DFT results

[PET-OMat-S (machine-learned potential)] La6CuSe5 (space group C2/m), (010) surface, 12.7 Å film: surface energy = 0.77 J/m2
[DFT (PBEsol)] CdZn₂S₂Se (space group R3m): volume = 21.9 Å³/atom
[r2SCAN meta-GGA] HfFeRhAl, thin film exposing the (110) face, ~9 Å thick: computed band gap = 0.00 eV
[DFT (PBEsol)] Zr₄Pt₂Pd₂AlGa₃ (space group Imm2): formation energy = -0.88 eV/atom
[PET-OMat-S (machine-learned potential)] Ni₄Cu₃ (space group I4/mmm), neutral missing Cu atom (next to 8 Cu and 4 Ni), copper-rich, 35 atoms/cell: formation energy = 1.29 eV
[HSE12] zirconium trisulfide (space group P2₁/m), I replacing S (site 2 of 3), on 1 of 24 sublattice sites (remark: doubtful: a missing or small moment may come from starting with too little spin, or none): computed widest gap near the Fermi level = 0.446 eV, computed gap between filled and empty levels = 0.000 eV, net spin moment of the cell = 0.000 μB, largest spin moment on one atom = 0.000 μB; vs observed: undoped ZrS3 (P21/m): band gap 2.0 eV (roughly, at an unstated temperature)
[BLYP] GeSi₅C₂ (space group P3m1): density of states within about 0.2 eV of the Fermi level = 0.188 states/eV per atom
[r2SCAN meta-GGA] Pd₂TeSe₆(0001) slab (space group P3̄1m), film thickness 4.8 Å: surface energy = 0.10 J/m2